Calculated properties

Compound & Symmetry & Case & Theory & Remark & Result & measured \\
\hline
ordered Hg$_{0.8}$Mg$_{0.2}$S$_{0.8}$Se$_{0.2}$ & R3m & - & MACE-MPA-0 (machine-learned potential) & - & formation energy per atom -0.37 eV atom⁻¹ & - \\
ordered Mg$_{0.5}$Cd$_{0.25}$Hg$_{0.25}$Se & Pm & (100) in-plane biaxial strain of +1.5% & DFT-PBEsol & - & energy relative to the unstrained structure 2.218 meV per atom; mean in-plane normal stress in the tension-positive convention 0.830 GPa & - \\
CaAl$_3$Au$_4$ & P4/mmm & - & DFT-r2SCAN & - & ρ$_{calc}$ 10.60 g/cm³; mean nearest-neighbour (NN) spacing 2.793 Å; length of lattice vector a 4.544 Å; lattice parameter c 6.893 Å; d$_{avg}$ (Al site to first-shell neighbours) 2.910 Å & - \\
PtRhAl$_2$ & I$\bar{4}$m2 & - & r2SCAN+rVV10 & - & formation energy per atom -0.89 eV atom⁻¹ & - \\
CuNb$_3$O$_8$ & C2/c & - & r2SCAN+D3(BJ) & - & electron band mass 1.42 m_e & - \\
Rb$_4$HIBr$_2$ & P2/m & - & DFT-PBEsol & - & Voigt–Reuss–Hill shear modulus 6.19 GPa; VRH Young's modulus 15.86 GPa; Poisson's ratio ν$_H$ in the Hill approximation 0.282; v$_L$ (polycrystal) 2.498 km/s; transverse sound velocity v$_t$ of the polycrystalline aggregate 1.377 km/s & - \\
RbCsMgBr2Cl2 & I4mm & - & DFT-PBEsol & - & elastic stiffness coefficient c$_{33}$ 32.33 GPa; elastic stiffness coefficient c$_{44}$ 4.31 GPa; highest zone-center phonon frequency of the computed cell 237.2 1/cm; RbCsMgCl$_4$–RbCsMgBr$_4$ mixing energy (I4mm endmembers as reference) -18.09 meV per atom; Poisson's ratio ν$_H$ in the Hill approximation 0.301; v$_L$ (polycrystal) 2.951 km/s & - \\
Cs$_3$SO$_4$F & P$\bar{4}$3m & - & vdW-DF3-opt2 & - & atomic volume 22.7 Å3/atom & - \\
SrZrPb$_2$O$_7$ & C2 & - & MS2 & - & harmonic average of the effective mass of holes over crystal directions 1.900 m_e & - \\
A15 iron & - & - & PBEsol+DMFT & - & calculated electronic band gap 0.00 eV & Fe (Im-3m): band gap 0 eV (a metal, no gap) \\
Zr$_2$S & P6$_3$/mmc & under uniaxial strain of +1.5% in the [0001] direction, other dimensions fixed & GFN1-xTB (tight binding) & without LO-TO splitting & ω$_{max}$(Γ) 145 1/cm & - \\
Zn$_3$Ru & P6$_3$/mmc & - & DFT-r2SCAN & - & atomic volume 13.4 Å3/atom & Zn3Ru (I4/mmm): volume 13.80 Å³/atom (293 K, diffraction) \\
RuRh3Al4 & P4/mmm & on the lattice of RuCo3Al4 & DFT-HSE06 & without LO-TO splitting & ω$_{max}$(Γ) 501 1/cm & - \\
InAl4P3As2 & Imm2 & - & DFT-PBEsol & - & atomic volume 22.3 Å3/atom & - \\
hexagonal cadmium selenide & - & (0001) in-plane biaxial strain of -0.5% & optB86b-vdW & - & atomic volume 28.9 Å3/atom & unstrained CdSe (P63mc): volume 28.05 Å³/atom (diffraction) \\
Na$_4$BaSb$_2$ & R$\bar{3}$m & - & WC & - & electron band mass 0.09 m_e & - \\
TiRuAu$_2$ & P4/mmm & - & DFT-r2SCAN & - & ρ$_{calc}$ 14.40 g/cm³; mean nearest-neighbour (NN) spacing 2.714 Å; length of lattice vector a 3.838 Å; lattice parameter c 4.251 Å; ⟨d$_{NN}$⟩ (Au site, 12-fold coordination) 2.814 Å & - \\
Mg2CdHg4S7 & R3m & +1.5% biaxial strain in the (0001) plane & PET-MAD-S 1.6+D3(BJ) (machine-learned potential) & - & atomic volume 25.0 Å3/atom & - \\
Sn$_2$Si$_4$GeC & Cmm2 & - & DFT-HSE06 & doubtful: it includes the strain energy of another functional's geometry & Sn$_2$Si$_5$C–Sn$_2$Ge$_5$C mixing energy (Cmm2 endmembers as reference) -8.354 meV per atom & - \\
RhPt$_2$Zn$_4$ & I4/mmm & - & OFR2 & doubtful & DOS within ~0.2 eV of E$_F$ 0.310 states/eV per atom & - \\
cadmium silicon phosphide chalcopyrite & - & - & MS-B86bl & - & atomic volume 21.5 Å3/atom & - \\
FeNi$_3$ & P4/mmm & lattice fixed to that of FePt$_3$ & DFT-PBEsol & - & mean nearest-neighbour (NN) spacing 2.702 Å; ⟨d$_{NN}$⟩ (Ni site, 12-fold coordination) 2.726 Å & - \\
Cd$_4$Zn$_2$SeS$_3$Te$_2$ & C2 & (001) in-plane biaxial strain of -4.5% & DFT-HSE06 & without LO-TO splitting & ω$_{max}$(Γ) 298 1/cm & - \\
MgSnP$_2$O$_8$ & C2/m & -1.5% (100) biaxial strain, out-of-plane dimension fixed & SevenNet-0 (machine-learned potential) & - & energy relative to the unstrained structure 3.698 meV per atom; mean in-plane normal stress in the tension-positive convention -3.453 GPa & - \\